HSE06 on r²SCAN+rVV10 geometries gives gallium–scandium co-doped tetragonal ZrO2 (P42/nmc), on 3.12% and 3.12% of cation sites respectively, with 1.56% of O sites vacant as compensation (zero pressure, one Zr30GaScO63 SQS) (remark: not checked against measurements) a computed band gap (counting any defect levels) of 5.64 eV.
RPBE gives orthorhombic NiSi [Pnma] (structure type MnP, cell edges c > a > b) a unit-cell edge length a of 5.215 Å, a b-axis lattice constant of 3.373 Å and a unit-cell parameter c of 5.667 Å. When NiSi (Pnma) is measured, a = 5.186, b = 3.331 Å (orthorhombic Pnma, Pnma setting, powder XRD, on the paper's own axes).
r²SCAN gives an O atom (bonded to 1 In and 2 Ga; 2.72 Å from the defect) at an O vacancy holding one H (charge +1; as H on metal; the missing O was bonded to 2 Ga and 1 Zn; nearest metals Ga at 1.7 Å, Zn at 1.8 Å, Ga at 2.8 Å, Zn at 3.4 Å and Ga at 3.7 Å) in amorphous InGaZnO4 of low density (5.24 g/cm³) (remark: such values missed their lab check; a learned potential made the glass; the structure isn't a minimum in HSE06; includes a lasting rearrangement of the glass) a C_Q (e²qQ/h) of ¹⁷O of 6.16 MHz and an EFG asymmetry parameter η of 0.49.
PBE0-D3(BJ) gives the gas-phase reaction SbH2(iBu) → SbH + isobutane (remark: not checked against measurements) a ΔH(298 K) of reaction of 66.0 kJ/mol and a ΔS_rxn at 298 K and 1 bar of 129 J/(mol K).